Computed values

Cr1 Cu4 Se4 in I-42m, neutral Cu-on-Se antisite (Cu_{Se}), 36-atom cell
functional: PBEsol
N(E) within ~0.4 eV of EF: 0.448 states/eV per atom
spin polarization near the Fermi level: 88.29 %
net μ_spin per cell: 9 Bohr magnetons
largest on-site spin moment: 2.788 Bohr magnetons

AuAsTe4 in C2/m
functional: r2SCAN
N(E) within ~0.4 eV of EF: 0.506 states/eV per atom

Al2 Cr1 Cu1 in P4/mmm, neutral Al-on-Cr antisite (Al_{Cr}), 32-atom cell, from the pure elements
functional: MS-B86bl
remark: doubtful: it includes the strain energy of another functional's geometry
energy of formation: 0.94 eV

Hf2 Pt3 S7 Se3 in Cm, 2D sheet, 1 layer
functional: r²SCAN+D3(BJ)
mean nearest-neighbour distance: 2.454 Å
separation of the outermost nuclei along the surface normal: 3.259 Å
unit cell dimension a: 3.612 Å
lattice constant b: 30.52 Å

Br4 I2 K2 Ta1 in I4/mmm
functional: vdW-DF2
atomic volume: 36.8 Å³ per atom

Hf1 Mo2 O18 Ti1 W2 in I4mm
functional: PET-OMat-S (machine-learned potential)
remark: doubtful: the cell and its end members may not have kept one structure
mixing energy relative to TiMoWO9 and HfMoWO9 in the P4mm structure: -6.867 meV atom⁻¹

O5 Ru1 W1 in Pmma, neutral vacancy on the O sublattice (V_{O}) (next to 2 O, 1 Ru and 2 W), 28-atom cell
functional: r2SCAN
N(E) within ~0.4 eV of EF: 0.239 states/eV per atom

Be6Mn8Si6O24SeS in P23
functional: r2SCAN
remark: not the ground state
speed of sound (shear waves, polycrystal): 3.722 km s⁻¹
Debye characteristic temperature from elastic data: 536.5 K

VSnS2Se2 in Pm, sheet, 2 layers
functional: LDA
net magnetization: 0.13 Bohr magnetons per atom

Hg4 Mg8 S7 Se4 Te1 in P3m1
functional: PBEsol
atomic volume: 25.4 Å³ per atom

Ac1 Bi2 K1 Li2 in P-3m1, (11-20) surface plane, 9.8 Å film
functional: r2SCAN
ionization potential: 3.47 eV

Ni1 P1 Y2 in Amm2
functional: PBEsol
ΔEf: -1.03 eV/atom

As1 In4 P3 in P3m1
functional: r²SCAN+D3(BJ)-ATM
ΔEf: -0.36 eV/atom

EuHBr (europium hydride bromide) in P4/nmm, (100) surface plane, 8.1 Å film
functional: HISS
calculated bandgap energy: 3.19 eV

Hf3 Ni2 Si4 in C2/m, Ge-on-Si substitution (Ge_{Si}) (3-fold site), 1 in 12
functional: LDA
N(E) within ~0.4 eV of EF: 0.385 states/eV per atom

Au1 P1 Sr1 in I4_1md, (100) surface plane, 10.7 Å film
functional: SG4
N(E) within ~0.2 eV of EF: 0.267 states/eV per atom

D022 tantalum trialuminide in I4/mmm, Zr-on-Ta substitution (Zr_{Ta}), 1 in 9
functional: rev-vdW-DF2
remark: doubtful: it includes the strain energy of another functional's geometry
substitution energy: -0.67 eV

Al3 Ga1 P2 Sb2 in Cm, Sn-on-Sb substitution (Sn_{Sb}) (site 2 of 2), 1 in 12
functional: r²SCAN+rVV10+SOC
remark: doubtful
substitution energy: 1.07 eV

LiZnBO3 in P-1, Ge substituting for B (site 2 of 2), 1 in 8
functional: PBE0
remark: doubtful
calculated max. energy gap near EF: 2.862 eV

Cs2 S2 Zn1 in Ibam, neutral vacancy on the Cs sublattice (V_{Cs}), 30-atom cell, from the pure elements
functional: MACE-MPA-0+D3(BJ) (machine-learned potential)
energy of formation: 2.00 eV

Al3 Rh1 Sn2 Y3 in P-62m, (10-10) surface plane, 18.6 Å film
functional: r²SCAN+SOC
work function φ: 3.44 eV

Mg2 N3 P1 in Cmc2_1, Ir-on-Mg substitution (Ir_{Mg}), 1 in 12
functional: PBEsol
substitution energy: 5.48 eV

Cs5CuBi2 in R-3m, (11-20) surface, 16.1 Å film
functional: HISS+SOC
ionization potential: 2.06 eV

TlCdCl3 (thallium cadmium chloride) in Imma
functional: DD-RSH-CAM
calculated max. energy gap near EF: 4.677 eV
calculated energy separation between the highest filled and lowest empty states: 4.677 eV

Mo5 Si2 W1 in P-4m2
functional: PBEsol
N(E) within ~0.4 eV of EF: 0.473 states/eV per atom
modulus of rigidity (Hill average): 141.1 GPa
Hill Young's modulus EH: 361.1 GPa
ω_max(Γ) of the simulation cell: 339.3 cm⁻¹
mixing energy relative to Mo3Si and W3Si in the Pm-3n structure: -1.681 meV atom⁻¹
νH: 0.280

B2 Fe2 N3 Y3 in I4/mmm, (100) surface plane, 5.1 Å film
functional: PBEsol
net magnetization: 0.32 Bohr magnetons per atom

Ir1 La1 P1 Rh1 Sn1 in P4/nmm
functional: r²SCAN+SOC
ΔEf: -0.96 eV/atom

Ag1 La3 S7 Sn1 in P6_3, I-on-S substitution (I_{S}) (site 3 of 3), 1 in 28
functional: r2SCAN
unit cell dimension a: 10.45 Å
unit-cell parameter c: 6.219 Å
mean separation between the doped site and its nearest neighbour (NN): 2.764 Å
atomic volume change ΔΩ/Ω0: 2.168 %

YHfP2 in R-3m
functional: r2SCAN
ΔEf: -1.65 eV/atom

BaIn2Te4 in Cccm
functional: HSE06
unit cell dimension a: 7.215 Å
lattice constant b: 12.22 Å
unit-cell parameter c: 12.33 Å
observed: a = 7.142, b = 12.034, c = 12.107 Å (single crystal, 298 K, single-crystal X-ray diffraction, on the paper's own axes)

Ga3 Rh1 Sc4 in P4/mmm, (110) surface plane, 11.6 Å film
functional: MS0
work function φ: 3.96 eV

B5 N4 P1 in I-4
functional: mBEEF
calculated bandgap energy: 3.56 eV